Simulation summary

| formula | space group | case | theory | remark | result | measured |
|---|---|---|---|---|---|---|
| CuTlGeS4 | I-4, tetragonal | at the lattice parameters of CuInGeS4 | r2SCAN | without LO-TO splitting | top optical phonon 384 cm⁻¹ | - |
| Gd2MnCo2 | Immm, orthorhombic | - | r2SCAN | not the ground state | bulk modulus 73 GPa | - |
| VAu3 | I4/mmm, tetragonal | - | SevenNet-l3i5 (machine-learned potential) | not the ground state; doubtful: it relaxed to a cell whose proportions differ from the given one's by over 8%; without LO-TO splitting | top optical phonon 168 cm⁻¹ | - |
| NaLiAg2HfS4 | P-42m, tetragonal | -2% (001) biaxial strain | r2SCAN | without LO-TO splitting | top optical phonon 428 cm⁻¹ | - |
| GaAl3N4 | C2/m, monoclinic | -0.5% (001) biaxial strain | M08-SO | - | calculated band gap 7.9 eV | Al0.75Ga0.25N (alloy, wurtzite, P63mc): band gap 5.25 eV (film, 300 K, deep-UV photoluminescence) |
| La2ZnIn3 | Cm, monoclinic | - | PBEsol | - | longitudinal speed of sound in a polycrystal 3.862 km/s; transverse speed of sound in a polycrystal 2.263 km/s; elastic Debye temperature 252.6 K | - |
| Zr2Pt2AlSb | I-42d, tetragonal | - | PBEsol | - | lowest optical phonon at the zone centre (negative if imaginary) 97.45 cm⁻¹ | - |
| Ba3S2Se | P-3m1, trigonal | - | B3LYP | - | calculated band gap 3.4 eV | - |
| Sr2PtH4 | I4/mmm | - | PBEsol | - | bulk modulus 48 GPa | - |
| WAl | Fd-3m, cubic | - | SevenNet-0 (machine-learned potential) | - | volume 16 Å³ per atom | - |
| Si3CO8 | C2, monoclinic | - | r2SCAN | - | longitudinal speed of sound in a polycrystal 6.409 km/s; transverse speed of sound in a polycrystal 4.500 km/s; elastic Debye temperature 643.2 K | - |
| AlNbO4 | Cmmm | - | AM05 | - | mean electronic relative permittivity 5.163; long-wavelength refractive index (mean over directions) 2.272 | - |